Simulation summary

Compound; Symmetry; Case; Functional; Remark; Result; experiment
CuInBr₄; C2/m; -2.4% biaxial strain in the (100) plane; r2SCAN+D3(BJ); -; average volume per atom 26 A^3/atom; -
Li₂HgSiSe₃Te; P1; P1 order with 50% unlike pairs; DFT (PBEsol); -; calculated E_gap 0.8 eV; -
CsYbF₃; Pm-3m; -; HSE06+BSE; -; median energy of optical transitions 13.40 eV; -
VSn2TaTe7Se; Pm; at 2 GPa; r2SCAN-L; -; density of states N(E) averaged over approximately EF ± 0.4 eV 0.514 states/eV per atom; -
Hf₃S₅Te; P3m1; +3.6% biaxial strain in the (0001) plane; r2SCAN+rVV10; doubtful: the gap is so narrow that the bands may be crossed or inverted; calculated E_gap 0.1 eV; -
C16H4Cl4N4; P-1; -; r2SCAN+D3(BJ); doubtful; average electron effective mass 4.12 m_e; -
ordered Hf₀.₅Zr₀.₅Pt₆In; I4/mmm; -; HSE06 hybrid DFT; -; average volume per atom 16 A^3/atom; -
TiCr₂TaC₂; P6₃/mmc; -; DFT (PBEsol); -; density of states N(E) averaged over approximately EF ± 0.4 eV 0.813 states/eV per atom; -
Ba₂ZnAsBi; P2₁/m; -2% biaxial strain in the (010) plane; DFT (PBEsol); -; "total energy per atom referenced to zero strain 4.751 meV per atom; average in-plane stress (tensile positive) -1.057 GPa"; -
MgCu₂O₃; Pmmn; +4.5% shear strain between [100] and [001]; DFT (PBEsol); -; "density of states N(E) averaged over approximately EF ± 0.4 eV 0.359 states/eV per atom; total energy per atom referenced to zero strain 3.345 meV per atom; shearing stress (τ) 2.397 GPa"; -
BaIrF₆; R-3m; -; AM05; doubtful: it includes the strain energy of another functional's geometry; heat of formation -2.4 eV atom⁻¹; -
Ag₆GeSO₈; I4₁/amd; +1% biaxial strain in the (001) plane, other dimensions held; r2SCAN meta-GGA; -; "total energy per atom referenced to zero strain 0.976 meV per atom; average in-plane stress (tensile positive) 1.585 GPa"; -
Cd₂Zn₄S₃Se₃; P3m1; -; EV93; -; hole conductivity effective mass (directional harmonic mean) 0.503 m_e; -
Pt₂NiAgCu₈; P2/m; -; DFT (PBEsol); -; density of states N(E) averaged over approximately EF ± 0.4 eV 0.581 states/eV per atom; -
CaMgSn2Al; I-4m2; -; MACE-MPA-0 (machine-learned potential); -; "C44 0.87 GPa; VRH Poisson's ratio 0.438"; -
GaNbO4; P1; P1 order with 65% unlike pairs; HSE06 hybrid DFT; -; calculated E_gap 4.1 eV; -
LiSbO₃; R-3c; -; r2SCAN+SOC; -; average volume per atom 10 A^3/atom; LiSbO3 (Pnna): volume 10.78 Å³/atom (diffraction)
VMo₃SSe₇; Pm; -; r2SCAN+rVV10; doubtful: it includes the strain energy of another functional's geometry; heat of formation -0.8 eV atom⁻¹; -
Mn₄Co₃Ni; Amm2; on the lattice of Ti4Co3Ni; HSE06 hybrid DFT; -; "density of states N(E) averaged over approximately EF ± 0.2 eV 0.163 states/eV per atom; DOS spin polarization near EF 31.06 %; max. atomic spin moment ms 3.889 Bohr magnetons"; -
Nb₃Mn₅Co₃Zn; P3m1; -; HSE06 hybrid DFT; -; "density of states N(E) averaged over approximately EF ± 0.4 eV 0.478 states/eV per atom; DOS spin polarization near EF -11.38 %; max. atomic spin moment ms 3.151 Bohr magnetons"; -
ordered Ga₀.₅Al₀.₅Te₀.₃₇₅Se₀.₁₂₅S₀.₅; P3m1; -1.5% uniaxial strain along [11-20]; r2SCAN+D3(BJ); -; "total energy per atom referenced to zero strain 1.674 meV per atom; applied uniaxial stress (σ > 0 for tension) -1.387 GPa"; -
Ag₂HgGeSeTe₃; Ama2; -; HSE06 hybrid DFT; -; calculated E_gap 0.2 eV; -
Mg₂AlSbN₄; Pmn2₁; -0.75% uniaxial strain along [001]; HSE06 hybrid DFT; -; average volume per atom 12 A^3/atom; -
NiAgSn₆; P-3; -; r2SCAN meta-GGA; -; "crystallographic density Dx 7.574 g/cc; mean distance to the closest neighbouring atom 2.649 Å; cell parameter a 6.528 Å; c-axis lattice parameter 15.66 Å"; -
Sb2SSe2; P-3m1; -; HSE03; -; calculated lowest direct bandgap 0.230 eV; Sb2SSe2 (alloy, Pnma): band gap 1.25 eV (nanostructure, optical absorption)
Hf₂NbTe₆; C2/m; -; r2SCAN+D3(BJ); -; "density of states N(E) averaged over approximately EF ± 0.2 eV 0.471 states/eV per atom; G_VRH 16.07 GPa; E_Hill 40.52 GPa; VRH Poisson's ratio 0.261"; -
Rb₂SiH₆; Fm-3m; -3% biaxial strain in the (111) plane, other dimensions held; DFT (PBEsol); -; average electron effective mass 0.42 m_e; -
PtCoO₂; R-3m; -1% uniaxial strain along [1-100]; HSE06 hybrid DFT; -; average volume per atom 10 A^3/atom; -
SmNiSi; I4₁md; -; PBEsol+SOC; -; net spin moment 1.8 μB/atom; -
AuGeSb; F-43m; -; r2SCAN meta-GGA; -; average volume per atom 23 A^3/atom; -
MnCu₃Fe₆Al₆; C2; +0.5% biaxial strain in the (010) plane; PET-OMat-S (machine-learned potential); -; "total energy per atom referenced to zero strain 0.584 meV per atom; average in-plane stress (tensile positive) 1.492 GPa"; -
TaW₂Ag; Fm-3m; -; PET-MAD-S 1.6 (machine-learned potential); without LO-TO splitting; top zone-centre optical mode 183 cm^-1; -